formula	space group	case	expt.	theory	formation energy from the elements [eV atom⁻¹]
Nb2O3	Pbcn	no spin	-	DFT-r2SCAN	-2.56
CrLi2O3	Fddd	-	-	r²SCAN+U	-2.23
AgNiFeHfO5	Pmn21	-	-	r²SCAN+U	-2.01
IrTh3H4O4	P4/mmm	-	-	r²SCAN+rVV10	-2.36
Au5Ge2As3	Pnma	-	-	r²SCAN+rVV10	0.12
corundum-type In2O3	R-3c	-	formation enthalpy -925.92 kJ/mol (α, 298 K)	r²SCAN+U	-1.92
RuAg3Cl6	R3	-	-	r²SCAN+rVV10	-0.71
ThCu2O4	I41/a	-	-	DFT-r2SCAN	-2.16
Ca2Bi2P3O12Cl	P1	-	-	DFT-r2SCAN	-2.47
Sc3LaS6	P21/c	spin-restricted	-	r²SCAN+rVV10	-2.32
AgPtSe2	C2/m	-	-	r²SCAN+rVV10	-0.31
Mn11As4Te5	Cmme	-	-	r²SCAN+rVV10	-0.48
KTaS4	P1	-	-	DFT-HSE06	-0.97
V4Zn2O9	P-1	-	-	r²SCAN+U	-2.25
MoNa4Se5	P213	spin-restricted	-	DFT-r2SCAN	-0.85
V3BC2	Cmcm	spin-restricted	-	DFT-r2SCAN	-0.68
MoGaZn2O5	R3m	-	-	r²SCAN+U	-1.91
TiScTl2Te4	P2/m	-	-	DFT-r2SCAN	-0.86
Al4Fe2Sc	I4/mmm	-	-	revTPSS	-0.32
ZnBaSb2O5	Pnma	-	-	DFT-r2SCAN	-1.84
Bi2PN	C2	-	-	r²SCAN+rVV10	-0.10
Pd2NpSb	P63/mmc	-	-	r²SCAN+rVV10	-0.73
AgSbTeSe	P3m1	-	-	r²SCAN+rVV10	-0.13
P-AuBr	-	spin-restricted	AuBr (P42/ncm): formation enthalpy -14 kJ/mol (powder, 298.15 K, evaluated thermochemical table)	r²SCAN+rVV10	-0.11
VNbS3	P312	-	-	r²SCAN+rVV10	-1.36
PtNi2Fe4	P4/mmm	-	-	DFT-r2SCAN	-0.16
La2Sr3As4	P21	-	-	DFT-r2SCAN	-1.52
Pt2Se	P-4m2	-	-	r²SCAN+rVV10	-0.17
Ti3MgO6	R3	spin-restricted	-	DFT-r2SCAN	-3.17
VSiF7	C2/c	-	-	r²SCAN+U	-3.25
Ga3Fe8O16	Cmc21	-	-	r²SCAN+U	-1.76
anatase (TiO2)	-	-	formation enthalpy -938.92 kJ/mol, or -3.2438 eV/atom (anatase, 298 K)	DFT-r2SCAN	-3.33